First-principles data

NiAs-type CuSn by GGA-PBEsol -> volume 18.3 Å³ per atom [measured: volume 19.33 Å³/atom (diffraction)]